Calculated properties

CuMgCrTe3 (space group No. 12) | r2SCAN+rVV10 (remark: the magnetic order is undecided) | maximum local moment m_max 3.51 μB | magnetization 0.00 T | magnitude of the spin polarisation of the Fermi-level density of states 0.00 % | min(E_non-FM) − EFM -3 meV per magnetic atom
CsMnIrH6 (space group No. 182) | DFT (r2SCAN) | maximum local moment m_max 3.88 μB | magnetization 0.00 T | min(E_non-FM) − EFM -23 meV per magnetic atom
MnSnVO6 (space group No. 13) | HSE06+D3 (remark: the magnetic order is undecided) | maximum local moment m_max 4.08 μB | magnetization 0.12 T | min(E_non-FM) − EFM 0.0 meV per magnetic atom
Mg2CoSe3 (space group No. 44) | r2SCAN+rVV10 | maximum local moment m_max 2.39 μB | magnetization 0.00 T | min(E_non-FM) − EFM -41 meV per magnetic atom
VO2 (space group P42nm) | DFT (r2SCAN) | maximum local moment m_max 0.85 μB | magnetization 0.40 T | magnitude of the spin polarisation of the Fermi-level density of states 100 % | min(E_non-FM) − EFM 74 meV per magnetic atom
Ni6Ir (space group No. 63) | DFT (r2SCAN) (remark: the magnetic order is undecided) | maximum local moment m_max 0.89 μB | magnetization 0.75 T | magnitude of the spin polarisation of the Fermi-level density of states 62 % | min(E_non-FM) − EFM 4 meV per magnetic atom
CaMn3Pt2 (space group P6/mmm) | DFT (r2SCAN) | maximum local moment m_max 3.97 μB | magnetization 0.00 T | magnitude of the spin polarisation of the Fermi-level density of states 0.00 % | min(E_non-FM) − EFM -136.8 meV per magnetic atom
ScCo2Pt (space group P4mm) | DFT (r2SCAN) (remark: the magnetic order is undecided) | maximum local moment m_max 1.97 μB | magnetization 0.70 T | magnitude of the spin polarisation of the Fermi-level density of states 39 % | min(E_non-FM) − EFM 0.0 meV per magnetic atom
Bi2NiSiS6 (space group No. 14) | r2SCAN+rVV10 | maximum local moment m_max 1.39 μB | magnetization 0.00 T
CrMnAsF (space group P2/m) | r2SCAN+rVV10 (remark: the magnetic order is undecided) | maximum local moment m_max 4.32 μB | magnetization 0.13 T | magnitude of the spin polarisation of the Fermi-level density of states 11 % | min(E_non-FM) − EFM -199 meV per magnetic atom
Ce2CrN3 (space group No. 71) | DFT (r2SCAN) | maximum local moment m_max 2.08 μB | magnetization 0.00 T | magnitude of the spin polarisation of the Fermi-level density of states 0.00 % | min(E_non-FM) − EFM -222 meV per magnetic atom
PrPtSn (space group No. 216) | DFT (r2SCAN) (remark: 4f moments left out) | maximum local moment m_max 0.12 μB | magnetization 0.09 T | magnitude of the spin polarisation of the Fermi-level density of states 63 % | min(E_non-FM) − EFM 5 meV per magnetic atom
Nb4CrMn2Be6 (space group R-3m) | DFT (r2SCAN) | maximum local moment m_max 3.34 μB | magnetization 0.00 T | magnitude of the spin polarisation of the Fermi-level density of states 0.00 % | min(E_non-FM) − EFM -68 meV per magnetic atom
InCr2BS6 (space group No. 11) | r2SCAN+rVV10 | maximum local moment m_max 2.74 μB | magnetization 0.00 T | min(E_non-FM) − EFM -3 meV per magnetic atom
Cu3SnO5 (space group P21/c) | r2SCAN+rVV10 | maximum local moment m_max 0.61 μB | magnetization 0.00 T | min(E_non-FM) − EFM -58 meV per magnetic atom
Bi2CrS4 (space group No. 12) | r2SCAN+rVV10 (remark: the magnetic order is undecided) | maximum local moment m_max 3.34 μB | magnetization 0.29 T | magnitude of the spin polarisation of the Fermi-level density of states 100 % | min(E_non-FM) − EFM 5 meV per magnetic atom
Mn24Pd5 (space group C2) | DFT (r2SCAN) | maximum local moment m_max 3.67 μB | magnetization 0.00 T | magnitude of the spin polarisation of the Fermi-level density of states 0.00 %
VCo4Be20Al5 (space group No. 82) | DFT (r2SCAN) | maximum local moment m_max 1.87 μB | magnetization 0.17 T | magnitude of the spin polarisation of the Fermi-level density of states 87 % | min(E_non-FM) − EFM 23 meV per magnetic atom
Ca2NiWO6 (space group P21/c) | r2SCAN+U | maximum local moment m_max 1.71 μB | magnetization 0.00 T | min(E_non-FM) − EFM -10 meV per magnetic atom [experiment: ordered moment = 1.94 μB (for Ni, 10 K, neutron powder diffraction)]
CsFeO2 (space group No. 4) | r2SCAN+U | maximum local moment m_max 3.72 μB | magnetization 0.00 T | min(E_non-FM) − EFM -307 meV per magnetic atom [experiment: CsFeO2 (Pbca): ordered moment = 3.9 μB (for Fe, neutron powder diffraction)]
Mn2FeCo (space group No. 129) | DFT (r2SCAN) | maximum local moment m_max 3.70 μB | magnetization 0.00 T | magnitude of the spin polarisation of the Fermi-level density of states 0.00 %
MnCo2As (space group I-4m2) | DFT (r2SCAN) | maximum local moment m_max 3.61 μB | magnetization 1.67 T | magnitude of the spin polarisation of the Fermi-level density of states 66 % | min(E_non-FM) − EFM 40 meV per magnetic atom
SrTi3O4 (space group No. 63) | r2SCAN+U | maximum local moment m_max 0.63 μB | magnetization 0.00 T | magnitude of the spin polarisation of the Fermi-level density of states 8 %
Mn4(SeO3)3(TeO3) (space group No. 6) | r2SCAN+U | maximum local moment m_max 4.26 μB | magnetization 0.00 T | min(E_non-FM) − EFM -15 meV per magnetic atom
Co2NbMoS6 (space group No. 164) | r2SCAN+rVV10 (remark: the magnetic order is undecided) | maximum local moment m_max 2.16 μB | magnetization 0.00 T | magnitude of the spin polarisation of the Fermi-level density of states 4 % | min(E_non-FM) − EFM -26 meV per magnetic atom
Cr2Mn3SiC (space group No. 227) | DFT (r2SCAN) | maximum local moment m_max 2.81 μB | magnetization 0.37 T | magnitude of the spin polarisation of the Fermi-level density of states 57 %
La2NiMnO6 (space group No. 5) | r2SCAN+U | maximum local moment m_max 2.61 μB | magnetization 0.00 T | min(E_non-FM) − EFM -34 meV per magnetic atom [experiment: La2NiMnO6 (cation-ordered double perovskite, P21/c): saturation moment per atom = 0.45 μB (powder, 5 K, magnetometry); La2NiMnO6 (double perovskite): ordered moment = 3 μB (ceramic, for Mn, neutron diffraction)]
CrRuO4 (space group No. 109) | LAK | maximum local moment m_max 2.24 μB | magnetization 0.00 T | magnitude of the spin polarisation of the Fermi-level density of states 100 % | min(E_non-FM) − EFM -108 meV per magnetic atom
NiPd2Ag (space group No. 123) | DFT (r2SCAN) (remark: the magnetic order is undecided) | maximum local moment m_max 1.08 μB | magnetization 0.00 T | magnitude of the spin polarisation of the Fermi-level density of states 0.00 % | min(E_non-FM) − EFM -1 meV per magnetic atom
NiCr2ReO6 (space group No. 148) | r2SCAN+U | maximum local moment m_max 2.39 μB | magnetization 0.53 T | min(E_non-FM) − EFM -115 meV per magnetic atom
Ti6Cr6Ge3SiSb2 (space group No. 11) | DFT (r2SCAN) | maximum local moment m_max 3.07 μB | magnetization 0.00 T | magnitude of the spin polarisation of the Fermi-level density of states 0.00 % | min(E_non-FM) − EFM -199 meV per magnetic atom
Fe2TiS4 (space group No. 164) | DFT (r2SCAN) (remark: the magnetic order is undecided) | maximum local moment m_max 3.21 μB | magnetization 0.00 T | magnitude of the spin polarisation of the Fermi-level density of states 0.00 % | min(E_non-FM) − EFM -323 meV per magnetic atom